Simulation summary

r2SCAN run on Sr2HfAsO6 (P21/c) finished: density ρ = 6.756 g cm⁻³, average nearest-neighbor distance = 2.111 angstrom, unit cell dimension a = 5.685 angstrom, b lattice parameter = 5.667 angstrom, c lattice constant = 9.813 angstrom, lattice angle β of the conventional cell = 125.3 deg
optPBE-vdW run on La3RuSn (No. 221), at a pressure of 2 GPa finished: D(E) averaged from about 0.2 eV below to about 0.2 eV above EF = 0.582 states/eV per atom
rev-vdW-DF2 run on ordered Sr0.5Ba0.5HfO3 (No. 123) (remark: doubtful) finished: harmonic mean of the directional hole effective masses = 1.251 mₑ
rev-vdW-DF2 run on GaS (R-3m), +2% biaxial strain in the (10-10) plane, other dimensions held finished: average electron effective mass = 0.19 mₑ
PBEsol run on In2SnSe (No. 38) finished: enthalpy of formation = -0.13 eV per atom
HSE06 run on ordered Mg0.5Zn0.5LaIn (No. 67) finished: D(E) averaged from about 0.4 eV below to about 0.4 eV above EF = 0.752 states/eV per atom
r2SCAN run on ordered In0.8Al0.2P0.8Sb0.2 (No. 160), uniaxially strained by +0.5% along [0001] finished: atomic volume = 26.4 Å³ per atom
r2SCAN run on Nb4Mn4Ni4Zn3Ga (No. 215) finished: D(E) averaged from about 0.4 eV below to about 0.4 eV above EF = 0.567 states/eV per atom, Voigt–Reuss–Hill shear modulus = 75.39 GPa, Young's modulus E in the Hill approximation = 201.2 GPa, elastic stiffness coefficient c11 = 262.2 GPa, elastic stiffness coefficient c12 = 171.9 GPa, elastic stiffness coefficient c44 = 106.3 GPa
PBEsol run on inverse trirutile WV2O6, uniaxially strained by +1.5% along [100] finished: atomic volume = 10.2 Å³ per atom; vs lab value: unstrained WV2O6 (P42/mnm): volume = 10.54 Å³/atom (diffraction)
optB88-vdW run on Mn5Au (No. 189) (remark: doubtful) finished: atomic volume = 14.5 Å³ per atom
optB88-vdW run on V5W3Pd4 (No. 107), I4mm ordered phase, 33% dissimilar pairs (remark: doubtful: it includes the strain energy of another functional's geometry) finished: enthalpy of formation = -0.08 eV per atom
LDA run on Pt2AsN3 (P21) finished: D(E) averaged from about 0.4 eV below to about 0.4 eV above EF = 0.081 states/eV per atom